With HSE06 hybrid DFT, we obtain for K2SrUTe4 (No. 10) a calculated min. direct gap of 1.83 eV.

Calculations on TlRhO2 (No. 11) with HSE06 hybrid DFT yield a calculated min. direct gap of 1.39 eV, a calculated fundamental gap including spin–orbit effects of 0.89 eV and a calculated smallest same-k valence-to-conduction gap with SOC of 1.33 eV.

Calculations on Ag2BeSiS4 (No. 82) with HSE06 hybrid DFT yield a calculated min. direct gap of 3.52 eV and a calculated fundamental gap including spin–orbit effects of 3.37 eV.

With HSE06 hybrid DFT, we obtain for BaYNiS3 (No. 63) a calculated min. direct gap of 1.28 eV.

With GW (G0W0 from r²SCAN), we obtain for Tl3PO4 (No. 173) a calculated min. direct gap of 4.53 eV, a QP weight at the VBM of 0.79, a Z(CBM) of 0.83, a calculated fundamental gap including spin–orbit effects of 4.25 eV and a calculated smallest same-k valence-to-conduction gap with SOC of 4.45 eV.

With HSE06 hybrid DFT, we obtain for BaLuGe4N7 (No. 186) a calculated min. direct gap of 2.98 eV and a calculated fundamental gap including spin–orbit effects of 2.97 eV.

With HSE06 hybrid DFT, we obtain for Tl2TeI6 (P21/c) a calculated min. direct gap of 2.16 eV, a calculated fundamental gap including spin–orbit effects of 1.82 eV and a calculated smallest same-k valence-to-conduction gap with SOC of 1.87 eV. Experimentally, it has an optical gap of 1.47 eV (optical).

With HSE06 hybrid DFT, we obtain for Sn2TeSe3 (Pm) a calculated min. direct gap of 0.59 eV, a calculated fundamental gap including spin–orbit effects of 0.35 eV and a calculated smallest same-k valence-to-conduction gap with SOC of 0.51 eV.